Computed values

When Co1 Ni1 Pt2 in Cmmm is calculated with r2SCAN (remark: not the ground state), the density of states N(E) averaged over approximately E$_F$ ± 0.4 eV is 0.923 states/eV per atom and the maximum local spin moment is 2.145 Bohr magnetons. We ran PET-MAD-S 1.6 (machine-learned potential) on C2 Ge1 Mg1 Zr4 in P-6m2 and found that its volume is 17.8 Å³/atom. We ran r2SCAN on S2 Te1 Zn3 in P3m1 and found that its compression modulus is 65 GPa. When Hf2 O8 V1 Zr1 in Cmmm ((001) plane strained biaxially by -1.2%) is calculated with HSE06, the net magnetic moment μ is 0.08 μ_B/atom. We ran LDA on Hf2InC MAX phase in P63/mmc and found that its density of states N(E) averaged over approximately E$_F$ ± 0.2 eV is 0.249 states/eV per atom. When Si2 V1 W1 in Pmc2$_1$ (in the WTiSi$_2$ lattice) is calculated with PBEsol, the density of states N(E) averaged over approximately E$_F$ ± 0.2 eV is 0.726 states/eV per atom, the DOS spin polarization near E$_F$ is -3.20 % and the maximum local spin moment is 0.562 Bohr magnetons. When Ga2AsCl in Pmn21 (+2% biaxial strain in the (001) plane, other dimensions held) is calculated with WC, the calculated minimum direct band gap is 0.749 eV. When Al2 Mo3 Nb3 in R32 ((0001) biaxial strain, ε$_∥$ = +2%, ε$_⊥$ = 0) is calculated with PBE, the density of states N(E) averaged over approximately E$_F$ ± 0.2 eV is 0.963 states/eV per atom, the strain energy per atom is 16.36 meV/atom and the direction-averaged in-plane stress σ$_{ip}$ (positive for tension) is 7.519 GPa. When SnZnSeTe in P4/mmm is calculated with PBE, the volume is 26.2 Å³/atom. When Ga2 Li2 Na1 in I4/mmm (in the Li$_2$SrGa$_2$ lattice) is calculated with SCAN, the calculated bandgap energy is 0.00 eV. We ran PBE on rutile SnO$_2$ and found that its elastic modulus C$_{33}$ is 374.4 GPa, its elastic modulus C$_{44}$ is 84.37 GPa, its Poisson's ratio (Voigt–Reuss–Hill average) is 0.289, its polycrystalline P-wave velocity is 6.545 km s⁻¹, its shear sound speed (polycrystalline) is 3.564 km s⁻¹ and its Debye characteristic temperature from elastic data is 508.5 K. Measurements on it find a C33 of 449.6 GPa (cassiterite (rutile structure), 298 K), a C44 of 103.1 GPa (single crystal, 300 K), a Poisson's ratio of 0.291 (polycrystal, 293 K), a longitudinal speed of sound of 7.062 km/s (rutile, 298 K, Hill average from single-crystal constants, ultrasonic pulse), a transverse speed of sound of 3.75 km/s (polycrystal, ultrasonic) and a Debye temperature of 555 K (single crystal, from elastic constants, from ultrasonic elastic constants). When Ge2 S1 Se3 Sn2 in Pm is calculated with LDA, the orientationally averaged effective hole mass (harmonic average) is 0.343 m0, the isotropic shear modulus μ (Hill approximation) is 24.28 GPa, the isotropic Young's modulus in the Voigt–Reuss–Hill (VRH) scheme is 60.56 GPa and the Poisson's ratio (Voigt–Reuss–Hill average) is 0.247. When HfSnGeSiO8 in P-1 is calculated with LDA, the ΔE$_f$ is -2.70 eV atom⁻¹. When Mn3 O14 Pr2 Sb3 in C2/m is calculated with PBE+U, the lattice constant a is 12.50 angstrom, the lattice constant b is 7.466 angstrom, the c-axis lattice parameter is 7.374 angstrom and the β angle of the conventional unit cell is 124.3 degrees. We ran LDA on a sheet of GaTe (+3% biaxial strain in its plane) and found that its VBM depth below vacuum is 5.42 eV. We ran PBE+D3(BJ) on ZrSnS2Se2 in P-3m1 (remark: doubtful: the gap is so narrow that the bands may be crossed or inverted) and found that its calculated bandgap energy is 0.02 eV. We ran PBE on Cd4HgS5 in I-4m2 (+4.5% shear strain between [100] and [001]) and found that its mean NN distance is 2.565 angstrom, its smallest first-neighbour distance of mercury is 2.591 angstrom and its maximum first-shell Hg–neighbour separation r$_{max}$ is 2.597 angstrom. When C3 Nb2 Ta1 in C2/m (Immm ordered phase) is calculated with PBE, the calculated bandgap energy is 0.00 eV. We ran PBE+U on Ga1 Mg2 Mn1 O5 in Ima2 and found that its ΔE$_f$ is -2.35 eV atom⁻¹. When Mg4 Pd1 in Ccce is calculated with PET-OMat-S (machine-learned potential) (remark: without LO-TO splitting), the highest Γ-point phonon frequency is 257 cm⁻¹. When 2H-CuScO$_2$ in P6$_3$/mmc is calculated with PBEsol, the volume is 12.5 Å³/atom. In the lab, CuScO2 (P63/mmc) shows a volume of 12.77 Å³/atom (100 K, diffraction). We ran PBE on NbReSi4 in C2/m and found that its density of states N(E) averaged over approximately E$_F$ ± 0.2 eV is 0.190 states/eV per atom. We ran GFN1-xTB (tight binding) on B5 P6 Sc1 in Amm2 and found that its volume is 15.4 Å³/atom. When Al1 In1 O3 in R32 is calculated with MACE-MPA-0 (machine-learned potential), the volume is 10.8 Å³/atom. We ran PBEsol on ordered Sc$_{0.75}$Al$_{0.25}$N in P-43m and found that its orientationally averaged effective hole mass (harmonic average) is 1.929 m0. We ran PBE on ordered Sc$_{0.5}$In$_{0.5}$N in P-6m2 (under uniaxial strain of +3.6% in the [0001] direction, other dimensions fixed) and found that its calculated minimum direct band gap is 0.311 eV. We ran r2SCAN+rVV10 on Pb1 S1 Se1 Sn1 in P-6m2 and found that its calculated bandgap energy is 0.47 eV. When a sheet of SnSe2 (on the lattice of SnS2) is calculated with HSEsol, the VBM depth below vacuum is 6.05 eV. We ran PET-OMat-S (machine-learned potential) on Al1 Bi1 O3 in R3m ((0001) plane strained biaxially by +3%) and found that its strain energy per atom is 20.84 meV/atom and its direction-averaged in-plane stress σ$_{ip}$ (positive for tension) is 9.098 GPa. When Nb4 Se8 V1 in P6$_3$/mmc (P = 2 GPa) is calculated with r2SCAN+D3(BJ), the net magnetic moment μ is 0.14 μ_B/atom. When ordered Ge$_{0.25}$Si$_{0.75}$O$_2$ in Cmmm ((001) biaxial strain, ε$_∥$ = +1%, ε$_⊥$ = 0) is calculated with PBEsol, the wavenumber of the lowest-lying optical phonon at the Brillouin zone centre (negative if imaginary) is 207.1 cm⁻¹, the average high-frequency dielectric constant is 3.704 and the direction-averaged n(0) is 1.925. When Ge1 N4 Si1 Sn1 in I2$_1$2$_1$2$_1$ is calculated with PET-OMAD-S (machine-learned potential), the volume is 11.8 Å³/atom.